Computed values

When CaCuSe4O10 in P-1 is calculated with r2SCAN+U+rVV10, the net spin moment is 0.0 μB per atom.
When CaAu2F12 in P-4m2 is calculated with HSE06, the calculated direct gap E_g^dir is 3.79 eV.
We ran r2SCAN+rVV10 on zinc indium phosphide (Zn3In6P8) in I-4m2 and found that its density ρ is 4.77 g cm⁻³, its decomposition energy ΔE_d (compound minus competing phases) is 58 meV/atom, its cohesive energy of the solid is 3.17 eV per atom and its DOS(E_F) is 0.06 per eV per atom.
We ran r2SCAN on the (100) surface plane of copper vanadium selenide (Cu3VSe4) in Fmm2 and found that its surface formation energy is 0.6 J/m2.
We ran HSE06 on barium strontium titanium oxide (Ba2SrTi3O9) in P-1 and found that its calculated E_gap is 5.7 eV.
We ran r2SCAN on Si35C37 in P-4m2 and found that its density ρ is 3.23 g cm⁻³, its decomposition energy ΔE_d (compound minus competing phases) is 46 meV/atom and its cohesive energy of the solid is 6.43 eV per atom.
When La3Ga2O2Br in I-4m2 is calculated with r2SCAN+rVV10, the density ρ is 6.19 g cm⁻³, the decomposition energy ΔE_d (compound minus competing phases) is 114 meV/atom, the cohesive energy of the solid is 5.48 eV per atom and the DOS(E_F) is 0.38 per eV per atom.
We ran r2SCAN+rVV10 on a (001)-oriented GdSI surface in Pmmn and found that its surface formation energy is 0.1 J/m2.
We ran r2SCAN on manganese palladium sulfide (MnPd15S16) in I-4 and found that its net spin moment is 0.0 μB per atom.
We ran LDA on HfAuIn in F-43m and found that its heat of formation is -0.5 eV per atom.
We ran HSE06 on thallium cadmium oxide (Tl2CdO2) in P-3m1 and found that its calculated direct gap E_g^dir is 2.04 eV.
We ran r2SCAN on a (117)-oriented intermetallic NiPd4Pt8Al surface in Amm2 (remark: on the second side of (117), O next to Al, H to Pt) and found that its H2O dissociation barrier relative to the adsorbed molecule at the r2SCAN level is 0.48 eV, its H2O dissociation TS energy (r2SCAN) is -0.21 eV and its r2SCAN dissociative adsorption energy of H2O (adjacent fragments) is -0.78 eV.
We ran r2SCAN on Ti2PSe2 in P-3m1 and found that its elastic shear modulus is 22 GPa and its Young modulus is 56 GPa.
We ran r2SCANh on Cs3LiCu2Te2S in Cmcm and found that its heat of formation is -0.9 eV per atom.
We ran r2SCAN on intermetallic K3Cu2Au11 in C2/m and found that its heat of formation is -0.2 eV per atom.
When Zn3Sb2O3F6 in I-43m is calculated with a hybrid's calculation of manganese's light (HSE06 ΔSCF on r2SCAN+U's structure, scaled to measurement), the photon energy of Mn(II) emission is 2.48 eV.
We ran r2SCAN+rVV10 on a (012)-oriented In4SbAs3 surface in P2_1/m and found that its surface formation energy is 0.5 J/m2.
When the (10-12) surface plane of lutetium indium zirconium nitride (LuInZr2N2) in P6_3/mmc is calculated with r2SCAN, the surface formation energy is 1.6 J/m2.
When scandium titanium carbide (Sc4Ti9C11) in C2/m is calculated with r2SCAN, the elastic shear modulus is 133 GPa and the Young modulus is 319 GPa.
When Ti6TlB11 in R-3m is calculated with r2SCAN, the mean atomic volume is 10 Å^3/atom.
When cesium aluminum telluride (CsAlTe2) in C2/c is calculated with r2SCAN+rVV10, the heat of formation is -1.0 eV per atom.
We ran r2SCAN+rVV10 on Al4Ge3Sb4SiO24 in Pmm2 and found that its net spin moment is 0.0 μB per atom.
We ran r2SCAN+rVV10 on bismuth tin niobium sulfide (BiSnNb2S4) in P-3m1 (non-spin-polarized) and found that its mean atomic volume is 21 Å^3/atom.
When intermetallic CoNi3 in I4/mmm is calculated with r2SCAN, the max. atomic moment is 1.97 μB, the magnetization is 1.10 T, the magnitude of the spin polarization at the Fermi level is 76 % and the lowest energy among non-FM spin configurations, referenced to FM is 93 meV per magnetic atom. Experiment gives CoNi3 (alloy, Fm-3m) a saturation moment per atom of 0.9625 μB (magnetic induction). Experiment gives CoNi3 (Fm-3m) an ordered moment of 1.9 μB (for Co, neutron diffraction).
We ran r2SCAN on strontium metavanadate (SrV2O6) in Pnma and found that its calculated E_gap is 3.1 eV.
When lanthanum iridium sulfide (LaIrS3) in Pnma is calculated with HSE06, the calculated E_gap is 1.5 eV.
When indium gallium iridium oxide (In8Ga23IrO48) in P1 is calculated with HSE06, the calculated energy gap including spin-orbit interaction is 1.54 eV.
We ran an optimally tuned hybrid (PBE-based) on cadmium orthoborate (Cd3(BO3)2) in Pnnm and found that its tuned fraction of short-range exact exchange is 29.9 % and its spread of the WF selected for tuning is 0.90 Å².
We ran r2SCAN on Al4(P2S6)3 in C2 and found that its high-frequency dielectric constant ε_∞ (r2SCAN) is 5.70.
When mercury zinc sulfide (HgZn2S3) in Fdd2 is calculated with derived from HSE06, and from the study of doping limits (r2SCAN, against HSE06's band edges), the width of the Fermi-level window between the doping limits is 2.09 eV.
We ran LDA on the (10-17) surface of Sc2SeS in R-3m and found that its electron work function is 3.6 eV.
When Cd15PbGe8Si8P32 in P-4 is calculated with HSE06, the heat of formation is -0.2 eV per atom.